{"compound": "spinel Sn₃N₄", "method": "BLYP", "isotropic shear modulus [GPa]": 88.8, "isotropic Young's modulus [GPa]": 219, "isotropic Poisson's ratio": 0.233, "elastic constant C11 [GPa]": 215, "elastic constant C12 [GPa]": 97.8, "elastic constant C13 [GPa]": 97.8, "lab value": "shear modulus = 64 GPa (γ, spinel, nanoindentation)"}
{"compound": "schreibersite (Fe₃P)", "method": "PBEsol", "isotropic shear modulus [GPa]": 90.9, "isotropic Young's modulus [GPa]": 238, "isotropic Poisson's ratio": 0.311, "elastic constant C11 [GPa]": 294, "elastic constant C12 [GPa]": 172, "elastic constant C13 [GPa]": 153}
{"compound": "scheelite LiGdF₄", "method": "LDA", "isotropic shear modulus [GPa]": 31.3, "isotropic Young's modulus [GPa]": 84.5, "isotropic Poisson's ratio": 0.349, "elastic constant C11 [GPa]": 125, "elastic constant C12 [GPa]": 65.2, "elastic constant C13 [GPa]": 74.2}
{"compound": "niobium selenide (NbSe₃)", "space_group": "P2₁/m", "method": "rVV10", "isotropic shear modulus [GPa]": 22.9, "isotropic Young's modulus [GPa]": 58.8, "isotropic Poisson's ratio": 0.283, "elastic constant C11 [GPa]": 56.8, "elastic constant C12 [GPa]": 20.8, "elastic constant C13 [GPa]": 30.3, "lab value": "Young's modulus = 250 GPa (298 K, along chain axis, vibrating reed)"}
{"compound": "sodium β-alumina (NaAl₁₁O₁₇)", "method": "revPBE", "isotropic shear modulus [GPa]": 67.9, "isotropic Young's modulus [GPa]": 176, "isotropic Poisson's ratio": 0.297, "elastic constant C11 [GPa]": 301, "elastic constant C12 [GPa]": 120, "elastic constant C13 [GPa]": 59.5, "lab value": "Young's modulus = 210 GPa (β-Al2O3), Poisson's ratio = 0.25 (β-Al2O3), C11 = 338 GPa (beta alumina, single crystal, inelastic neutron scattering), C12 = 143 GPa (beta alumina, single crystal, inelastic neutron scattering)"}
{"compound": "LiAlSi₂O₆", "space_group": "C2/c", "method": "PBE", "isotropic shear modulus [GPa]": 74.0, "isotropic Young's modulus [GPa]": 186, "isotropic Poisson's ratio": 0.260, "elastic constant C11 [GPa]": 201, "elastic constant C12 [GPa]": 82.6, "elastic constant C13 [GPa]": 98.0, "lab value": "shear modulus = 72 GPa (spodumene, single crystal, 298 K, isotropic average), Poisson's ratio = 0.26 (spodumene, isotropic Voigt-Reuss-Hill average from single-crystal elastic constants); LiAlSi2O6 (keatite type, P41212): Young's modulus = 118 GPa (ceramic)"}
{"compound": "hcp Tb", "method": "MS2", "isotropic shear modulus [GPa]": 25.4, "isotropic Young's modulus [GPa]": 63.2, "isotropic Poisson's ratio": 0.243, "elastic constant C11 [GPa]": 73.1, "elastic constant C12 [GPa]": 20.5, "elastic constant C13 [GPa]": 24.0, "lab value": "shear modulus = 22.8 GPa (low reliability), Young's modulus = 57.1 GPa (alpha, hcp, 300 K), Poisson's ratio = 0.261, C11 = 68.55 GPa (295 K, measured values compiled by Hearmon), C12 = 24.32 GPa (single crystal, 295 K, ultrasonic pulse superposition), C13 = 21.8 GPa (hexagonal, single crystal, 298 K)"}
{"compound": "CoSb₃ skutterudite", "method": "revPBE+D3", "isotropic shear modulus [GPa]": 64.3, "isotropic Young's modulus [GPa]": 158, "isotropic Poisson's ratio": 0.231, "elastic constant C11 [GPa]": 210, "elastic constant C12 [GPa]": 41.8, "elastic constant C13 [GPa]": 41.8, "lab value": "shear modulus = 61 GPa (skutterudite, 298 K, 99% dense), Young's modulus = 148 GPa (ultrasound and nanoindentation), Poisson's ratio = 0.2 (skutterudite, 298 K, 99% dense)"}
{"compound": "Cr₂AlC MAX phase", "space_group": "P6₃/mmc", "method": "optB86b-vdW", "isotropic shear modulus [GPa]": 135, "isotropic Young's modulus [GPa]": 324, "isotropic Poisson's ratio": 0.201, "elastic constant C11 [GPa]": 355, "elastic constant C12 [GPa]": 71.7, "elastic constant C13 [GPa]": 104, "lab value": "shear modulus = 116 GPa (sample of density 5.1 g/cm3), Young's modulus = 245 GPa (polycrystal, ultrasonic speeds of sound), Poisson's ratio = 0.2"}
{"compound": "CsCl-type RuAl", "method": "LAK", "isotropic shear modulus [GPa]": 109, "isotropic Young's modulus [GPa]": 277, "isotropic Poisson's ratio": 0.277, "elastic constant C11 [GPa]": 326, "elastic constant C12 [GPa]": 147, "elastic constant C13 [GPa]": 147, "lab value": "shear modulus = 106 GPa (polycrystal, experimental column of Table 8), Young's modulus = 267 GPa, Poisson's ratio = 0.28 (polycrystal, experimental column of Table 8)"}
{"compound": "zircon GdVO₄", "method": "vdW-DF-cx", "isotropic shear modulus [GPa]": 45.7, "isotropic Young's modulus [GPa]": 123, "isotropic Poisson's ratio": 0.343, "elastic constant C11 [GPa]": 235, "elastic constant C12 [GPa]": 45.8, "elastic constant C13 [GPa]": 82.6}
{"compound": "FeGe(OH)6", "space_group": "P1", "method": "MS2", "isotropic shear modulus [GPa]": 74.2, "isotropic Young's modulus [GPa]": 180, "isotropic Poisson's ratio": 0.215}
{"compound": "Cr", "space_group": "Im-3m", "method": "r2SCANh", "isotropic shear modulus [GPa]": 116, "isotropic Young's modulus [GPa]": 256, "isotropic Poisson's ratio": 0.105, "elastic constant C11 [GPa]": 272, "elastic constant C12 [GPa]": 26.1, "elastic constant C13 [GPa]": 26.1, "lab value": "shear modulus = 117 GPa (bcc), Young's modulus = 279.1 GPa (293 K), Poisson's ratio = 0.21 (bcc), C11 = 339.8 GPa (bcc, 298 K), C12 = 67.8 GPa (bcc, single crystal, 298 K)"}
{"compound": "cubic BaTiO₃", "space_group": "Pm3̄m", "method": "r2SCAN+D3", "isotropic shear modulus [GPa]": 122, "isotropic Young's modulus [GPa]": 301, "isotropic Poisson's ratio": 0.229, "elastic constant C11 [GPa]": 326, "elastic constant C12 [GPa]": 115, "elastic constant C13 [GPa]": 115, "lab value": "Young's modulus = 120 GPa (cubic, ceramic, above Tc), C11 = 214 GPa (cubic), C12 = 140 GPa (cubic); BaTiO3 (P4mm): shear modulus = 38 GPa (ceramic, 298 K, about 99% dense, ultrasonic), Poisson's ratio = 0.3 (ceramic, poled, 5.55 g/cm3)"}
{"compound": "gillespite I (BaFeSi₄O₁₀)", "method": "PBE", "isotropic shear modulus [GPa]": 27.1, "isotropic Young's modulus [GPa]": 73.3, "isotropic Poisson's ratio": 0.351, "elastic constant C11 [GPa]": 161, "elastic constant C12 [GPa]": 79.1, "elastic constant C13 [GPa]": 52.9}
{"compound": "Mg7Si4O14(OH)2", "space_group": "C2", "method": "AM05", "isotropic shear modulus [GPa]": 86.4, "isotropic Young's modulus [GPa]": 213, "isotropic Poisson's ratio": 0.234}